| formula | space group | case | method | remark | result | measured |
|---|---|---|---|---|---|---|
| NbPdGe | Pnma | - | DFT-r2SCAN | - | average volume per atom 15.9 A^3/atom | - |
| Ca2Au2AsSb | P3m1 | (11-20) surface, 6.8 Å film | DFT-PBEsol | - | electron affinity 3.49 eV | - |
| BaMoF₆ | - | (11-20) thin film, about 11 Å thick (on the ordered crystal's own axes) | DFT-r2SCAN | - | electron affinity 5.44 eV | - |
| Ti₃MnFe₂ | P4/mmm | point defect Pt(Fe), 12.5% Pt | DFT-PBEsol | - | a-axis lattice constant 2.940 Å; unit-cell parameter c 8.843 Å; average bond length at the dopant site (8 nearest neighbors) 2.617 Å; relative change in volume per atom 1.925 % | - |
| TaCuZn₂ | P4/mmm | (110) slab, 3.9 Å film | MS1 | - | mean density of states in a window of roughly ±0.2 eV centred on EF 0.585 states/eV per atom | - |
| In3Ga2N5 | Cm | S substituting for N (site 2 of 5), 1 in 15 | DFT (LDA) | doubtful: it includes the strain energy of another functional's geometry | ΔE_sub 0.87 eV | - |
| ScCoP | Pnma | - | DFT-r2SCAN | - | a-axis lattice constant 6.250 Å; length of lattice vector b 3.735 Å; unit-cell parameter c 6.936 Å | a = 6.268, b = 3.75, c = 7.05 Å (X-ray diffraction, on the paper's own axes) |
| ZrCu2Si2 | I4/mmm | (100) surface, 5.6 Å film | DFT-r2SCAN | doubtful | mean density of states in a window of roughly ±0.2 eV centred on EF 0.329 states/eV per atom | - |
| cubic Nb₃Sn | - | point defect Sb(Nb), 1 in 24 | OFR2 | doubtful: it includes the strain energy of another functional's geometry | ΔE_sub 0.41 eV | - |
| RhCo | - | (110) thin film, about 9 Å thick ({100} on the underlying cubic axes), with Nb for the outermost Co | HISS | doubtful | work function φ 4.93 eV | - |
| TaMoSe₄ | Pm | - | optB86b-vdW | doubtful: it includes the strain energy of another functional's geometry | heat of formation -0.74 eV per atom | - |
| Ra₂YMoO₆ | Fm-3m | (110) slab, 6.0 Å film | DFT-PBEsol | - | surface energy γ 1.20 J/m2 | - |
| Y₃GaN | Pm-3m | - | DFT-PBEsol | - | mean density of states in a window of roughly ±0.4 eV centred on EF 0.379 states/eV per atom | - |
| CdZn₂Se₃ | P3m1 | (11-20) slab, 6.1 Å film | DFT (LDA) | - | VBM depth below vacuum 5.90 eV | - |
| ZrIrIn₅ | P4/mmm | neutral point defect v(Ir), 28-atom cell, from the pure elements | DFT-HSE06 | doubtful: it includes the strain energy of another functional's geometry | ΔEf 1.45 eV | - |
| CaScMg4Cu4 | P-1 | - | AM05 | doubtful: it includes the strain energy of another functional's geometry | heat of formation -0.02 eV per atom | - |
| CsCuC₂ | P4₂/mmc | neutral point defect v(C), 32-atom cell | DFT (LDA) | doubtful: differences from other cells or methods may come from unequal k-meshes, smearings or other settings | maximum local spin moment 1.512 Bohr magnetons | - |
| Al2C | P-3m1 | Pb substituting for Al, 1 in 18 | DFT-PBEsol | - | ΔE_sub 2.76 eV | - |
| CuZn | R-3m | point defect Na(Zn), under +1.5% of biaxial strain in the (111) plane, 1 in 16 | PET-MAD-S 1.6 (machine-learned potential) | - | ΔE_sub 1.37 eV | - |
| Nb₄Ru₈LiIn₃ | Pm-3m | - | PET-MAD-S 1.6 (machine-learned potential) | - | average volume per atom 15.6 A^3/atom | - |
| Pt₈Cu | I4/mmm | neutral point defect Cu(Pt) (next to 2 Cu and 10 Pt), 27-atom cell | DFT-r2SCAN | - | mean density of states in a window of roughly ±0.4 eV centred on EF 1.159 states/eV per atom | - |
| Mg₃PtPd | - | (001) thin film, about 9 Å thick ({110} on the underlying tetragonal axes) | HSE12s | - | calculated electronic band gap 0.00 eV | - |
| tetragonal perovskite KNbO₃ | - | point defect Mo(Nb), 1 in 6 | TM | doubtful: it includes the strain energy of another functional's geometry | ΔE_sub 3.05 eV | - |
| Nb₄SbSe₈ | F-43m | (001) slab, 10.6 Å film | DFT-HSE06 | - | calculated electronic band gap 0.00 eV | - |
| Ba₂SiS₄ | P2₁/m | neutral point defect v(S) (site 1 of 3), 28-atom cell, from the pure elements | DFT-r2SCAN | - | ΔEf 3.27 eV | - |
| In₂GaAl₂As₅ | Imm2 | (010) slab, 8.3 Å film | DFT (LDA) | - | VBM depth below vacuum 5.19 eV | - |
| KTl₂F₇ | Cmmm | - | DFT-PBEsol | - | average volume per atom 16.6 A^3/atom | - |
| Ag2HgGeS3Te | Cm | (010) surface, 12.0 Å film | mBEEF | - | VBM depth below vacuum 6.08 eV | - |
| CaNi₄Au₈ | C2/m | - | DFT-PBEsol | - | mean density of states in a window of roughly ±0.4 eV centred on EF 0.759 states/eV per atom | - |
| KPdH | Cmcm | (100) slab, 5.4 Å film | DFT-HSE06 | - | calculated electronic band gap 1.77 eV | - |
| Pt₂CuS₄ | P2/m | - | DFT-HSE06 | - | calculated largest Eg near the Fermi energy 0.963 eV; calculated E_LUMO − E_HOMO 0.963 eV | - |
| CsUAuSe₃ | Cmcm | (110) slab, 4.0 Å film | DFT (LDA) | - | maximum local spin moment 1.945 Bohr magnetons | - |